First-principles data

When Y2Fe17C3 (space group R-3m) is calculated with PBE, the magnetic moment per atom is 1.56 μB/atom.

When Sr₂TiSnO₆ (space group I4/m, tetragonal) (under uniaxial strain of +3% in the [001] direction) is calculated with rigid-ion Morse (force field) (remark: doubtful), the elastic strain energy is 6.200 meV/atom and the σ (uniaxial, tension positive) is 4.970 GPa.

When TaVSn₂S₆TeSe (space group P3m1, trigonal) ((0001)-plane biaxial strain: +2.4%) is calculated with vdW-DF-cx, the D(E) averaged from about 0.4 eV below to about 0.4 eV above E_F is 0.431 states/eV per atom, the spin polarisation of the electronic states near the Fermi level is 38.77 % and the maximum spin magnetic moment on a single atom is 1.403 μB.

When LaTeCl (space group P4/nmm, tetragonal) (under uniaxial strain of -1.2% in the [110] direction) is calculated with SCAN, the theoretical bandgap is 0.96 eV.

When GaBNP (space group P3m1, trigonal) is calculated with PBE, the elastic stiffness coefficient c33 is 414.3 GPa, the elastic stiffness coefficient c44 is 88.15 GPa, the Hill-averaged Poisson ratio is 0.195, the empirically estimated Vickers hardness is 17.90 GPa, the polycrystalline longitudinal elastic wave velocity v_l is 8.517 km s⁻¹ and the transverse elastic wave velocity in the polycrystal is 5.244 km s⁻¹.

We ran HSE03 on a freestanding sheet of InSbTe₃ and found that its work function Φ is 5.32 eV.

When Mo₂SeTe₃ (space group P3m1, trigonal) is calculated with rev-vdW-DF2, the ΔE_f is -0.34 eV/atom.

We ran LDA on NiAs-type molybdenum mononitride (under uniaxial strain of -4.5% in the [0001] direction) and found that its D(E) averaged from about 0.2 eV below to about 0.2 eV above E_F is 0.432 states/eV per atom, its avg. Fermi velocity v_F is 7.147 10⁵ m/s, its elastic strain energy is 45.82 meV/atom and its σ (uniaxial, tension positive) is -33.23 GPa.

When Sr₂MnVO₆ (space group P4/mmm, tetragonal) is calculated with SevenNet-l3i5 (machine-learned potential), the shear modulus (VRH average) is 65.13 GPa, the aggregate Young's modulus Y (VRH) is 168.1 GPa, the elastic stiffness coefficient c11 is 225.6 GPa, the elastic stiffness coefficient c12 is 83.01 GPa, the elastic stiffness coefficient c13 is 107.2 GPa and the elastic stiffness coefficient c33 is 162.3 GPa.

We ran PBE on KSr₂AsI₂ (space group P6̄m2, hexagonal) (remark: without LO-TO splitting) and found that its top zone-centre optical mode is 171 1/cm.

As measured, ZnO (hexagonal) has a band gap of 3.3 eV (4 K, direct). When zinc oxide (ZnO) (space group P4/mmm, tetragonal) is calculated with HSEsol (remark: doubtful: the step to a band edge, which was taken from another method's bands, may not hold here), the theoretical bandgap is 1.16 eV.

As measured, unstrained Si3N4 (P63/m) has a volume of 10.39 Å³/atom (200 K, diffraction). When willemite-II silicon nitride ((001)-plane biaxial strain: +1%) is calculated with LDA, the volume per atom is 9.5 Å3/atom.

We ran SevenNet-0 (machine-learned potential) on Zn₂SSe (space group R3m, rhombohedral) (under uniaxial strain of +1.6% in the [0001] direction) and found that its volume per atom is 22.1 Å3/atom.

When Y₃In₂Al₂GaN₈ (space group Cm, monoclinic) (under uniaxial strain of +1.2% in the [100] direction) is calculated with PBEsol, the directionally averaged hole effective mass (harmonic mean) is 1.075 mₑ, the elastic strain energy is 1.485 meV/atom and the σ (uniaxial, tension positive) is 3.280 GPa.

We ran PBE on HfSnSe₄ (space group R3̄m, rhombohedral) and found that its ΔE_f is -0.61 eV/atom.

When Ti3PtSi4 (space group Pm) is calculated with PET-OMAD-S (machine-learned potential), the lowest zone-center optical phonon frequency (negative if imaginary) is 73.45 1/cm.

We ran PBE on Na3Ca3NiAs4 (space group P63mc) and found that its volume per atom is 24.4 Å3/atom.

We ran PBEsol on WMoS₃O (space group Imma, orthorhombic) (remark: doubtful: the cells may differ in a second way, such as a distortion that only some of them made, so their differences needn't come from the stated change) and found that its energy relative to the ordered Amm2 structure is 66.46 meV/atom.

When MgZnO₂ (space group P3m1, trigonal) is calculated with PBE, the density is 4.122 g/cc, the average nearest-neighbor distance is 1.995 angstrom, the length of lattice vector a is 3.298 angstrom, the c-axis length is 5.203 angstrom and the min. NN distance for Zn is 2.005 angstrom.

We ran PET-OMat-S (machine-learned potential) on Li2FeCoO4 (space group P2/m) and found that its energy difference ΔE with respect to the C2/m phase is 1.36 meV/atom.

We ran MACE-MPA-0 (machine-learned potential) on LuBiAl₂O₆ (space group P4/mmm, tetragonal) and found that its elastic stiffness coefficient c44 is 128.9 GPa, its Hill-averaged Poisson ratio is 0.246, its polycrystalline longitudinal elastic wave velocity v_l is 6.368 km s⁻¹, its transverse elastic wave velocity in the polycrystal is 3.696 km s⁻¹ and its elastic-constant Debye temperature T_D is 558.7 K.

When Pt₃Zn₃Sn₂ (space group Pmm2, orthorhombic) ((010)-plane biaxial strain: +1%) is calculated with PBEsol (remark: doubtful), the elastic strain energy is 1.840 meV/atom.

When α-lithium oxide (at 3 GPa) is calculated with PBE, the theoretical direct band gap is 5.244 eV.

We ran HSE06@PBE on a freestanding sheet of PbSnCl₄ and found that its ionization potential (IP) is 7.44 eV.